Computed values

## VSiB (space group Cmcm, no. 63)
PBE results
shear modulus: 188 GPa
Young's modulus: 440 GPa

## RbLiSe (space group P4/nmm)
r2SCAN+rVV10 results
density: 3.65 g cm⁻³
energy relative to competing phases: -52 meV atom⁻¹
cohesive energy: 3.11 eV atom⁻¹

## K4Zr3Sn2S10 (space group C2)
r2SCAN+rVV10 results
density: 3.39 g cm⁻³
energy relative to competing phases: 3 meV atom⁻¹
cohesive energy: 4.62 eV atom⁻¹

## LiPdGa2 (space group Fm-3m)
r2SCAN results
volume per atom: 14 Å³/atom
measured: volume 13.87 Å³/atom (diffraction)

## SrPt2Zn2 (space group I4/mmm, no. 139), non-spin-polarized
r2SCAN results
density: 10.25 g cm⁻³
cohesive energy: 3.97 eV atom⁻¹
density of states at the Fermi level: 0.32 per eV per atom

## Sr3Cu5O10 (space group P-1, no. 2)
r2SCAN results
E_f: -1.6 eV atom⁻¹

## ReP2O7 (space group R-3)
r2SCAN results
volume per atom: 14 Å³/atom

## K3NaOs2O9 (space group P63/mmc, no. 194)
r2SCAN results
remark: the magnetic order is undecided
magnetic moment per atom: 0.1 Bohr magnetons per atom